Simulation summary

formula & symmetry & case & functional & remark & result & expt. \\
\hline
WMoS2Se2 & P-6m2 & - & PBE & - & calculated smallest valence-to-conduction band gap at the same k-point 0.637 eV & WMoS2Se2 (alloy, P63/mmc): optical gap 1.74 eV (nanostructure, UV-Vis absorbance) \\
K2MgFeF6 & Cmmm & - & r2SCAN & - & maximum local spin moment 3.710 μ_B & - \\
MgPbSSe & R3m & - & SevenNet-0 (machine-learned potential) & - & bulk modulus B 59 GPa & - \\
V8N5 & Cmmm & - & PET-OMat-S (machine-learned potential) & - & ΔE_f -0.96 eV per atom & - \\
ZrReS4 & P-6m2 & - & PBE & - & net magnetization 0.00 μB per atom & - \\
face-centered cubic Al & - & - & SevenNet-0 (machine-learned potential) & - & shear modulus (VRH average) 22.22 GPa; Hill-averaged Young's modulus 61.05 GPa; structural energy difference ΔE relative to the hcp phase -1.62 meV atom⁻¹; isotropic Poisson ratio (VRH) 0.374; speed of sound (longitudinal, polycrystalline) 6.366 km s⁻¹; polycrystalline transverse sound velocity 2.857 km s⁻¹ & shear modulus 26.1 GPa, Young's modulus 70.6 GPa (fcc, 293 K), Poisson's ratio 0.35 (refined aluminium), longitudinal speed of sound 6320 m/s, or 6.32 km/s (acoustic wave velocities), transverse speed of sound 3.1 km/s (273 K) \\
HfWO5 & Pmm2 & +2% biaxial strain in the (001) plane & r2SCAN & - & mean in-plane stress (negative in compression) 8.691 GPa & - \\
ScSi2TaO8 & I-4m2 & - & PBE & - & unit cell dimension a 6.556 Å; lattice parameter c 5.969 Å; crystal density 5.308 g/cm³; ⟨d_NN⟩ 1.720 Å & - \\
full-Heusler LiPd2Ge & - & - & PBE+rVV10L & without LO-TO splitting & top zone-centre optical mode 391 1/cm & - \\
ordered W0.5Mo0.5Co3 & P-6m2 & +1% uniaxial strain along [11-20] & PBE & - & near-Fermi-level density of states (DOS, window half-width ≈ 0.2 eV) 0.709 states/eV per atom; spin polarization around the Fermi energy -17.37 %; maximum local spin moment 0.392 μ_B; strain energy per atom 1.246 meV atom⁻¹; σ (uniaxial, tension positive) 3.623 GPa & - \\
Mg2AsBr & R3m & at 6 GPa & PBE+D3(BJ) & - & calculated smallest valence-to-conduction band gap at the same k-point 0.384 eV & - \\
CuGaBiI & P63mc & - & PET-OMAD-S (machine-learned potential) & - & cell volume per atom 29.3 A^3/atom & - \\
Heusler MnNi2In & - & - & PBE & - & ΔE_f -0.10 eV per atom & formation enthalpy -97.99 kJ/mol (298 K, direct reaction calorimetry) \\
cubic SrTiO3 & Pm-3m & at 6 GPa & PBE & - & calculated band-gap energy 1.88 eV & SrTiO3 (perovskite, Pm-3m) at ambient pressure: band gap 3.25 eV (ellipsometry) \\
Ru2PtNiSi4 & Pm & - & PET-OMat-S (machine-learned potential) & without LO-TO splitting & top zone-centre optical mode 448 1/cm & - \\
Sc3Ga5BAl3N12 & P31m & -3% biaxial strain in the (10-10) plane, other dimensions held & PBE0 & - & calculated band-gap energy 4.36 eV & - \\
YSc2InN4 & P2/m & - & GW (G₀W₀@PBE) & - & calculated band-gap energy 1.53 eV & - \\
CrS & P63/mmc & - & LDA & not the ground state & calculated band-gap energy 0.00 eV & - \\
Sn2NS & P4/mmm & - & PET-MAD-S 1.6 (machine-learned potential) & without LO-TO splitting & top zone-centre optical mode 215 1/cm & - \\
W3Ti4MoSi8 & Pm & - & r2SCAN & - & unit cell dimension a 6.045 Å; unit-cell parameter b 3.923 Å; lattice parameter c 9.677 Å; crystal density 7.695 g/cm³; ⟨d_NN⟩ 2.494 Å; conventional unit cell angle β 90.09 deg & - \\
6H-SiC & - & - & PET-OMAD-S (machine-learned potential) & - & cell volume per atom 10.3 A^3/atom & volume 10.36 Å³/atom (6-layer polytype, diffraction) \\
ReMoO5 & Cc & - & LDA & doubtful: the average over energy may be far from the value at the Fermi level itself, and can even change the other way & near-Fermi-level density of states (DOS, window half-width ≈ 0.4 eV) 0.360 states/eV per atom & - \\
SnGeO4 & - & sheet & PBE+D3(BJ) & - & calculated smallest valence-to-conduction band gap at the same k-point 2.795 eV & - \\
WMoO5 & C2/m & C2/m order with 71% unlike pairs & PBEsol & - & crystal density 6.511 g/cm³; ⟨d_NN⟩ 1.893 Å; unit cell dimension a 7.495 Å; unit-cell parameter b 7.573 Å; lattice parameter c 6.732 Å; conventional unit cell angle β 106.2 deg & - \\